BeCN2 (I-42d) | GW (G0W0@r2SCAN) | computed band-gap energy: 7.27 eV
NaBi2SbO6 (R3) | hybrid DFT (HSE06) | computed band-gap energy: 4.36 eV
rhombohedral LaNiO3 | hybrid DFT (HSE06) | computed band-gap energy: 0.00 eV; vs experimental value: band gap 0 eV (a metal, no gap)
HgPtO2 (R-3m) | hybrid DFT (HSE06) | computed band-gap energy: 0.00 eV
BaSrHfO4 (I4mm) | hybrid DFT (HSE06) | computed band-gap energy: 5.22 eV
Na5PuO4 (C2/m) | hybrid DFT (HSE06) | computed band-gap energy: 0.32 eV
CaMg6In6 (Immm) | DFT (r2SCAN) | computed band-gap energy: 0.00 eV
UHTe2 (R3m) | hybrid DFT (HSE06) | computed band-gap energy: 0.86 eV